Calculated properties

## In$_2$GaAl$_2$P$_5$ [R3m]
WC results
m$_e$*: 0.13 m_0

## β-LiPb [Pm-3m]
r2SCAN results
cell volume per atom: 22.3 Å³ per atom
measured: volume 21.84 Å³/atom (diffraction)

## Hf$_3$Nb$_3$C$_2$N$_4$ [C2/m]
AM05 results
density of states within about 0.4 eV of the Fermi energy: 0.341 states/eV per atom

## NaBaTiBiO₆ [F4̄3m]
AM05 results
calculated band gap E$_g$: 0.75 eV

## Sr2TiSnO6 [Fm-3m]
HSE06+D3(BJ) results
calculated direct gap E$_g$,dir: 4.900 eV

## La$_2$NBr$_3$ [Ibam], under 3 GPa
HSE06@PBE results
calculated band gap E$_g$: 4.19 eV

## Hf3GeO8 [Cmmm]
r2SCAN results
calculated direct gap E$_g$,dir: 1.941 eV

## hexagonal La$_2$O$_2$S, (11-20) in-plane biaxial strain of -1.2%
PBEsol results
strain energy E$_s$: 3.229 meV atom⁻¹
average in-plane normal stress (+ tensile, − compressive): -2.155 GPa

## Na2PbClF6 [Fm-3m]
r2SCAN results
E$_{form}$: -1.83 eV per atom

## In$_3$BP$_4$ [P-43m]
PBE results
softest optical mode frequency at q = 0 (negative if unstable): 70.50 cm-1

## ZrNb3Si4 [Pmm2]
PBE results
cell volume per atom: 16.4 Å³ per atom

## ZrTiSiGe [Pmmm]
PET-MAD-S 1.6 (machine-learned potential) results
E$_{form}$: -0.51 eV per atom